First-principles data

Al₄Sr₁₀Si₆O [No. 71] by r2SCAN -> volume 28.3 Å³/atom
Zr2Se3 [Fddd] by r2SCAN+rVV10 -> volume 22.9 Å³/atom
TcNb₇Cu₂O₂₀F [No. 8] by r2SCAN -> volume 11.0 Å³/atom
NbC [P-6m2], no spin by r2SCAN -> volume 11.6 Å³/atom [lab value: NbC (Fm-3m): volume = 11.16 Å³/atom (diffraction)]
NaCaVO4 [Cmcm] by r2SCAN -> volume 13.8 Å³/atom [lab value: volume = 13.80 Å³/atom (diffraction)]
hafnium platinum boride (Hf₂Pt₆B) [No. 225] by r2SCAN -> volume 15.6 Å³/atom
ordered Ba₀.₅Ca₀.₅S [No. 166] by r2SCAN -> volume 27.9 Å³/atom
B₉C₂N₉ [No. 160] by r2SCAN -> volume 5.9 Å³/atom
Sr2IrBe [R3m] by r2SCAN+rVV10 -> volume 28.6 Å³/atom
AgInOF2 [Pnma] by r2SCAN+rVV10 -> volume 13.5 Å³/atom
potassium copper selenide (KCuSe) [No. 62] by r2SCAN+rVV10 -> volume 25.1 Å³/atom [lab value: KCuSe (P63/mmc): volume = 24.06 Å³/atom (diffraction)]
Ba₆Si₂O₉S [No. 225] by r2SCAN -> volume 20.3 Å³/atom
Al₁₆Zn₈MnW₆V [No. 10] by r2SCAN+rVV10 -> volume 14.4 Å³/atom
holmium cobalt carbide (HoCoC) [No. 131] by r2SCAN -> volume 14.9 Å³/atom
titanium ruthenium germanide (Ti₈Ru₁₃Ge₇) [No. 129] by r2SCAN -> volume 13.9 Å³/atom
copper tantalum telluride (Cu₃TaTe₄) [No. 42] by r2SCAN+rVV10 -> volume 25.8 Å³/atom
iron aluminum boride (Fe₇AlB₆) [No. 2] by r2SCAN -> volume 8.8 Å³/atom
Pa₃SbN₄ [No. 166] by r2SCAN -> volume 17.2 Å³/atom
RuCoSiP [No. 31] by r2SCAN -> volume 12.4 Å³/atom
IrRuSiP [No. 31] by r2SCAN -> volume 13.8 Å³/atom
Li-Pt compound LiPt [No. 187] by r2SCAN -> volume 13.6 Å³/atom [lab value: volume = 13.62 Å³/atom (diffraction)]
C₃H₃N₃S₃ [No. 2] by r2SCAN+rVV10 -> volume 13.2 Å³/atom [lab value: volume = 13.54 Å³/atom (173 K, diffraction)]
Ti-Ag-Cd compound Ti₂AgCd [No. 99] by r2SCAN -> volume 17.9 Å³/atom
Ti-V-Mo compound TiVMo [No. 156] by r2SCAN -> volume 15.2 Å³/atom
niobium gold carbide (Nb₂AuC) [No. 194] by r2SCAN -> volume 15.0 Å³/atom
barium lead oxide (BaPb₂O₃) [No. 147] by vdW-DF-cx -> volume 24.1 Å³/atom
scandium niobium fluoride (Sc₃Nb₃F₂₀) [No. 1] by r2SCAN -> volume 14.3 Å³/atom
magnesium scandium zirconium nitride (Mg₂Sc₂Zr₂N₃) [No. 164] by r2SCAN -> volume 15.5 Å³/atom
In₂₀Au₄CuRh₅LiNa [No. 8] by r2SCAN -> volume 21.4 Å³/atom
Zr-Ta-Tc compound ZrTaTc₂ [No. 225] by r2SCAN -> volume 16.7 Å³/atom
Be₈Ge₈BiP₁₅ [No. 1] by r2SCANh -> volume 18.0 Å³/atom
thallium titanium oxide (Tl₂Ti₂O₅) [No. 12] by r2SCAN -> volume 16.2 Å³/atom